1. Sc$_{2}$BiNa$_{3}$Te$_{6}$ in C2/m: r2SCAN+rVV10 computed minimum direct band gap 1.90 eV, computed band gap with SOC 1.33 eV
2. CaTlCsBr$_{6}$ in P312: r2SCAN+rVV10 computed minimum direct band gap 2.16 eV, computed band gap with SOC 2.03 eV
3. VScO$_{4}$ in P2$_{1}$/c: HSE06 hybrid DFT computed minimum direct band gap 2.35 eV, computed band gap with SOC 2.19 eV; vs observed: VScO4 (I41/amd): optical gap 3.49 eV (77 K, lowest band of the luminescence excitation spectrum)
4. CePrO2Te in I4mm: HSE06 hybrid DFT (remark: 4f levels left out) computed minimum direct band gap 2.74 eV
5. Ag$_{8}$Ba$_{2}$Se$_{7}$ in Pmn2$_{1}$: HSE06 hybrid DFT computed minimum direct band gap 1.60 eV, computed band gap with SOC 1.24 eV
6. KNaZrS3 in C2/c: HSE06 hybrid DFT computed minimum direct band gap 3.03 eV, computed band gap with SOC 2.80 eV
7. SnAuSbTe$_{3}$ in P2$_{1}$/m: HSE06 hybrid DFT computed minimum direct band gap 0.87 eV, computed band gap with SOC 0.55 eV, computed direct band gap with SOC 0.78 eV
8. Pu$_{2}$CoZnO$_{8}$ in Cmmm: r2SCAN+U computed minimum direct band gap 0.99 eV, computed band gap with SOC 0.88 eV
9. CsAsTe2 in P21/c: r2SCAN+rVV10 computed minimum direct band gap 0.81 eV, computed band gap with SOC 0.68 eV
10. rhombohedral Rb3LiU3Se8 in R-3m, #166: HSE06 hybrid DFT computed minimum direct band gap 2.27 eV
11. Bi2SeCl2 in C2/m: HSE06 hybrid DFT computed minimum direct band gap 1.26 eV, computed band gap with SOC 0.05 eV, computed direct band gap with SOC 0.21 eV
12. K2SrP2O6 in C2/m: HSE06 hybrid DFT computed minimum direct band gap 6.82 eV, computed band gap with SOC 6.32 eV